Computed values

Calculations on tetragonal MoB (under biaxial strain of -0.8% in the (100) plane) with r²SCAN yield a lattice constant c of 16.83 Å, a density of 8.704 g/cm³, a mean distance to the nearest neighbour of 2.086 Å, a shortest distance from Mo to its first shell of neighbours of 2.307 Å, a longest distance from Mo to its first shell of neighbours of 2.485 Å and a strain normal to the (100) plane of 0.556 %. Experiment gives unstrained MoB (α, I41/amd) a density of 8.8 g/cm³. Experiment gives unstrained MoB (α, MoB type, I41/amd) a = 3.11, c = 16.97 Å.

Calculations on BaNiGe [Pnma, orthorhombic] with GGA-PBEsol yield a calculated band gap of 0.00 eV.

With HSE, we obtain for Ti6Ga2C [P4/mmm, tetragonal] a formation energy of -0.53 eV per atom.

Calculations on TaMoVCrC2 [P4mm] (+1% uniaxial strain along [110]) with LDA+SOC yield a density of states within about 0.2 eV of the Fermi level of 0.546 states/eV per atom.

Calculations on diamond cubic Sn (under biaxial strain of +4.5% in the (001) plane) with PET-MAD-S 1.6 (machine-learned potential) yield a mean lattice thermal conductivity at 300 K of 14.95 W/(m K), a lattice thermal conductivity across the c axis at 300 K of 15.75 W/(m K), a lattice thermal conductivity along the c axis at 300 K of 13.35 W/(m K) and a mean lattice thermal conductivity at 300 K with a single isotope of each element of 15.69 W/(m K). When unstrained Sn (I41/amd) is measured, the thermal conductivity is 62.3 W/(m K) (294 K, approximate value), the thermal conductivity is 0.743 W/(cm K) (in the basal plane, 298.2 K) and the thermal conductivity is 51.8 W/(m K) (single crystal, along c, 298 K).

Calculations on calcite CaCO3 [R-3c, rhombohedral] (under biaxial strain of +0.75% in the (10-10) plane) with G0W0+BSE yield a binding energy of the lowest direct exciton of 3.098 eV, an energy of the lowest bright exciton of 7.300 eV and a refractive index at 589 nm with excitons of 1.641. In experiments on unstrained CaCO3 (R-3c), the refractive index is 1.63 (powder, filler pigment).

Calculations on WC-type MoN [P-6m2] (+3.6% shear strain between [11-20] and [0001]) with HSE yield a calculated band gap of 0.00 eV. In experiments on unstrained MoN (hexagonal, ordered, P63mc), the band gap is 0 eV (a metal, no gap).

Calculations on Sr3N2 [C2/m, monoclinic] with r2SCAN+D4 yield a formation energy of -0.67 eV per atom. In experiments on Sr3N2 (phase not stated), the formation enthalpy is -382 kJ/mol.

Calculations on epsilon-InSe (+1.5% strain along the [11-20] axis, no transverse cell relaxation) with MACE-MPA-0+D3(BJ) (machine-learned potential) yield an energy relative to the unstrained cell of 1.352 meV/atom and a uniaxial stress, positive in tension of 0.937 GPa.

Calculations on NaLiTe [P4/nmm, tetragonal] with PBEsol+D3(BJ) yield a volume of 22.8 Å³ per atom. Experimentally, NaLiTe (Pnma) has a volume of 25.07 Å³/atom (diffraction).

Calculations on Al3B2As5 [R3m, rhombohedral] (under biaxial strain of +2.4% in the (10-10) plane) with r²SCAN yield a calculated smallest direct gap of 0.634 eV.

With r²SCAN, we obtain for Ca2Sn3O8 [C2/m, monoclinic] (ε_[010] = -2%, uniaxial) (remark: without LO-TO splitting) a highest zone-center phonon frequency of 636 cm⁻¹.

With MACE-MPA-0 (machine-learned potential), we obtain for Li3AlGa2O6 [P-31m, trigonal] a bulk modulus of 125 GPa.

With HSE, we obtain for Ru2Co [C2/c, monoclinic] (remark: doubtful: the cell isn't fully relaxed) a calculated band gap of 0.00 eV.

Calculations on CuS [P63mc, hexagonal] (under biaxial strain of -1.2% in the (0001) plane) with GGA-PBEsol yield a lowest optical phonon at the zone centre (negative if imaginary) of 26.25 cm⁻¹.

Calculations on BaGeO3 [R-3] (-0.5% biaxial strain in the (11-20) plane) with GGA-PBEsol yield a static dielectric constant of 15.0.